DFT results

tetragonal CdIn2 (space group I4/mmm, tetragonal) was studied in PBE+D4, where its volume equals 25.3 Å³/atom.

FePtNiGa (space group F-43m) was studied in MACE-MPA-0 (machine-learned potential), where its volume equals 13.6 Å³/atom.

Within r2SCAN meta-GGA, In3AlN4 (space group Pm) (+2% uniaxial strain along [100]) is found to have a volume of 14.3 Å³/atom.

Within r2SCAN meta-GGA, CsCl-type RuV is found to have a volume of 13.5 Å³/atom. As measured, it has a volume of 13.50 Å³/atom (diffraction).

Within DFT (PBE), ZrMoO5 (space group Pm) (+1% biaxial strain in the (010) plane) is found to have a volume of 14.3 Å³/atom.

Fe3CoS2Se2 (space group Pm) (-2% uniaxial strain along [100]) was studied in PET-OMat-S (machine-learned potential), where its volume equals 13.4 Å³/atom.

Within PW91, hexagonal Ga2La (space group P6/mmm, hexagonal) is found to have a volume of 24.2 Å³/atom. In experiments on it, the volume is 23.71 Å³/atom (diffraction).

hexagonal Zn2Th (space group P6/mmm, hexagonal) was studied in r2SCAN meta-GGA, where its volume equals 21.4 Å³/atom. Measurements on it find a volume of 21.23 Å³/atom (diffraction).

TaWAl (space group P-6m2) was studied in DFT (PBEsol), where its volume equals 16.6 Å³/atom.

Within DFT (PBEsol), BAlSbAs (space group Pmc21) (Pm order with 67% unlike pairs) is found to have a volume of 20.3 Å³/atom.

Within DFT (PBEsol), KAsGeO (space group R3m) is found to have a volume of 32.2 Å³/atom.

Within EAM (force field), hcp Ta (space group P63/mmc) is found to have a volume of 18.4 Å³/atom. Experimentally, Ta (P-421m) has a volume of 18.41 Å³/atom (diffraction).

Within rev-vdW-DF2, rhombohedral ordered Ge0.5Sn0.5BrI (space group R3m, rhombohedral) (+1.2% uniaxial strain along [1-100]) is found to have a volume of 34.9 Å³/atom.

high-temperature clinoenstatite (magnesium metasilicate) (space group C2/c, monoclinic) (+1% uniaxial strain along [001]) was studied in rigid-ion Morse (force field), where its volume equals 11.1 Å³/atom. Measurements on unstrained MgSiO3 (Pbca) find a volume of 10.41 Å³/atom (diffraction).

Within EAM (force field), Mo (space group Fm-3m) is found to have a volume of 17.5 Å³/atom. When Mo (Im-3m) is measured, the volume is 15.57 Å³/atom (diffraction).

cubic BZO was studied in DFT (PBEsol), where its volume equals 14.6 Å³/atom. When it is measured, the volume is 14.73 Å³/atom (diffraction).

monoclinic ordered PbS0.25Se0.5Te0.25 (space group Cm, monoclinic) (-0.75% biaxial strain in the (100) plane) was studied in DFT (PBEsol), where its volume equals 28.7 Å³/atom.

Within CHGNet 0.3.0 (machine-learned potential), V2O3 (space group Ia-3) is found to have a volume of 11.0 Å³/atom. When V2O3 (R-3c) is measured, the volume is 9.91 Å³/atom (diffraction).

Within GFN1-xTB (tight binding), tetragonal ordered Ge0.75Sn0.25 (space group P-4m2, tetragonal) (-1% biaxial strain in the (100) plane) is found to have a volume of 25.8 Å³/atom.

Within DFT (PBEsol), rocksalt barium sulphide is found to have a volume of 32.0 Å³/atom. Experiment gives it a volume of 32.58 Å³/atom (diffraction).

hexagonal SbNbC2 (space group P6_3mc, hexagonal) was studied in DFT-LDA (remark: doubtful: it relaxed to a cell whose proportions differ from the given one's by over 8%), where its volume equals 17.4 Å³/atom.

Si2GeSn (space group P3m1) (+1% biaxial strain in the (0001) plane) was studied in GFN1-xTB (tight binding), where its volume equals 25.4 Å³/atom.

orthorhombic ordered Hf0.5Ti0.5O2 (space group Pnc2, orthorhombic) (+1.2% biaxial strain in the (001) plane) was studied in MACE-MPA-0 (machine-learned potential), where its volume equals 11.7 Å³/atom.

Pb2SnS2Se (space group I4mm) was studied in MACE-MPA-0 (machine-learned potential), where its volume equals 27.6 Å³/atom.

monoclinic Ge2Bi2SeTe4 (space group Cm, monoclinic) was studied in DFT (PBEsol), where its volume equals 30.5 Å³/atom.

tetragonal ordered Zr0.5Ti0.5O2 (space group P-4m2, tetragonal) was studied in DFT (PBEsol), where its volume equals 10.4 Å³/atom.

Within PBE+D3(BJ), cubic ordered Si0.625Ge0.375 (space group P-43m, cubic) (at 2 GPa) is found to have a volume of 20.6 Å³/atom.

Within EDIP (force field), 21R-silicon carbide (-1% uniaxial strain along [1-100]) is found to have a volume of 10.3 Å³/atom. As measured, unstrained SiC (P3m1) has a volume of 10.33 Å³/atom (diffraction).

Within MACE-MPA-0 (machine-learned potential), orthorhombic TaTiSi4 (space group Amm2, orthorhombic) is found to have a volume of 14.5 Å³/atom.

trigonal SnCdCu2O4 (space group P312, trigonal) (+2% biaxial strain in the (10-10) plane) was studied in MACE-MPA-0 (machine-learned potential), where its volume equals 14.8 Å³/atom.

Within vdW-DF-cx, hexagonal molybdenum ditelluride (+1% uniaxial strain along [11-20]) is found to have a volume of 25.6 Å³/atom. As measured, unstrained MoTe2 (P63/mmc) has a volume of 24.96 Å³/atom (diffraction).

orthorhombic Zn2MnDy2Ge6 (space group Cmcm, orthorhombic) was studied in DFT (PBE), where its volume equals 18.8 Å³/atom.